Cl6KMgNi [C2, monoclinic] by HSE06 hybrid DFT -> calculated band gap 1.47 eV
Li4NiO6W [C2, monoclinic] by HSE06 hybrid DFT -> calculated band gap 3.97 eV
BiCaCsO3 [P2_1/m, monoclinic] by HSE06 hybrid DFT -> calculated band gap 3.45 eV
PRhRu [Pnma, orthorhombic] by HSE06 hybrid DFT -> calculated band gap 0.00 eV
Li2NpZrO6 [R3] by HSE06 hybrid DFT -> calculated band gap 3.91 eV
Au13Ga2 [P-1, triclinic] by r2SCAN meta-GGA -> calculated band gap 0.00 eV
Rb4S11Ta2 [Pca2_1, orthorhombic] by HSE06 hybrid DFT -> calculated band gap 2.61 eV
CsGa2HgI8 [P-3, trigonal] by HSE06 hybrid DFT -> calculated band gap 0.53 eV
Cs2US2F2 [C2/m] by HSE06 hybrid DFT -> calculated band gap 3.10 eV
La6IrSb2 [P-62m] by r²SCAN+rVV10 -> calculated band gap 0.00 eV
BaZnOS [Cmcm] by HSE06 hybrid DFT -> calculated band gap 3.41 eV; vs observed: band gap 3.9 eV (powder, diffuse reflectance)
F8InMoNa2 [Cmmm, orthorhombic] by r²SCAN+U -> calculated band gap 3.01 eV
AgNbO8Pa2 [I-4, tetragonal] by HSE06 hybrid DFT -> calculated band gap 3.44 eV
calcium chloride (CaCl2) [Pbca, orthorhombic] by r2SCAN meta-GGA -> calculated band gap 6.14 eV; vs observed: CaCl2 (Pnnm): band gap 10.5 eV (single crystal, XPS and quantum yield)
Ga4Ta3Zr2 [P2_1/c, monoclinic] by r2SCAN meta-GGA -> calculated band gap 0.00 eV
SrFeCr2O8 [C2/m] by HSE06 hybrid DFT -> calculated band gap 1.38 eV